Calculated properties

According to r2SCAN+D3(BJ), Sn3S4Te2 [#12] has a computed band gap of 0.00 eV.
At the hybrid DFT (HSE06) level, the (100) face of ordered PbSe0.5Te0.5 [#59] (17.7 Å thick layer) shows a computed band gap of 1.04 eV. Experimentally, bulk PbSe0.5Te0.5 (alloy, Fm-3m) has a band gap of 0.3 eV (300 K, optical gap).
According to hybrid DFT (HSE06), L21 SmCu2In (remark: not the ground state) has a computed band gap of 0.00 eV.
According to vdW-DF2, La2ReO5 [#87] has a computed band gap of 1.02 eV.
At the hybrid DFT (HSE06) level, SrCaPtCuAl4 [#6] shows a computed band gap of 0.00 eV.
According to rev-vdW-DF2, Hf2Zr2S7Se [Cm] has a computed band gap of 0.70 eV.
According to HSEsol, V3B3C [#63] has a computed band gap of 0.00 eV.
At the HISS level, the (10-10) face of ScAuIn [#194] (12.4 Å thick layer) shows a computed band gap of 0.00 eV.
At the hybrid DFT (HSE06) level, the (100) face of Mn2CoNi [#119] (3.5 Å thick layer) shows a computed band gap of 0.00 eV.
At the DFT-PBEsol level, the (101) face of Ti2Rh4Ni2B [#139] (8.8 Å thick layer) shows a computed band gap of 0.00 eV.
At the hybrid DFT (HSE06) level, PtAg2Hg2Cu3 [Pmmm] shows a computed band gap of 0.00 eV.
According to DFT (LDA), Cs4RbNaAs2 [#38] has a computed band gap of 0.00 eV.
At the DFT (r2SCAN) level, Pb2CdSSe2 [#44] shows a computed band gap of 0.66 eV.
At the HISS level, the (10-10) face of Cs3F2Cl [#164] (15.2 Å thick layer) shows a computed band gap of 5.94 eV.
According to HISS, a (001)-oriented film of BaCaSn (about 10 Å thick, with palladium in place of the outermost barium) has a computed band gap of 0.00 eV.
According to DFT-PBEsol, a (100)-oriented film of Sc2Ni2In (roughly 7 angstroms thick, using the ordered phase's crystallographic axes, outermost nickel atoms replaced by iron) has a computed band gap of 0.00 eV.
According to hybrid DFT (HSE06), the (10-10) face of Ti6BP2 [#189] (22.6 Å thick layer) has a computed band gap of 0.00 eV.
At the rVV10 level, TaMoSe4 [#51] shows a computed band gap of 0.00 eV.
At the HSE06+D3 level, MoWS2Se2 [#10] shows a computed band gap of 1.51 eV. When MoWS2Se2 (alloy, P63/mmc) is measured, the optical gap is 1.74 eV (nanostructure, UV-Vis absorbance).
At the r2SCAN+D3(BJ) level, YInSe3 [#160] shows a computed band gap of 1.08 eV.
At the HISS level, the (110) face of Ra2PbTeO6 [#225] (12.3 Å thick layer) shows a computed band gap of 3.33 eV.
According to hybrid DFT (HSE06), LaYBiSc3O9 [#8] has a computed band gap of 4.37 eV.
At the HSE03 level, the (010) surface of HfGeN2O [Cc] (9.3 Å film) (remark: doubtful: the cells may differ in a second way, such as a distortion that only some of them made, so their differences needn't come from the stated change) shows a computed band gap of 2.45 eV.
According to HISS, the (100) surface of YSc2N3 [P21/m] (5.6 Å film) has a computed band gap of 0.89 eV.
According to DFT (r2SCAN), Ni3InAl2 [P4/mmm] has a computed band gap of 0.00 eV.
At the hybrid DFT (HSE06) level, the (11-20) face of BaSbAs [#156] (7.2 Å thick layer) shows a computed band gap of 0.00 eV.
At the HSEsol level, the (110) surface of Tl2WCl4Br2 [C2/m] (11.4 Å film) (remark: doubtful) shows a computed band gap of 0.20 eV.
At the AM05 level, a (100)-oriented film of Ca2AgIn (approximately 10 Å thick, {110} in cubic notation, with strontium replacing the outermost calcium) shows a computed band gap of 0.00 eV.
According to hybrid DFT (HSE06), the (11-20) face of SrLaCu2Sb2 [#164] (6.6 Å thick layer) has a computed band gap of 0.00 eV.
According to DFT (LDA), the (100) face of Ca2Ir2In [#127] (10.3 Å thick layer) has a computed band gap of 0.00 eV.
At the hybrid DFT (HSE06) level, a two-dimensional structure of Ag2MoBr6 [#148] (number of layers: 1) (remark: doubtful) shows a computed band gap of 0.46 eV.
At the PBEsol+DMFT level, TaVGe [#62] shows a computed band gap of 0.00 eV.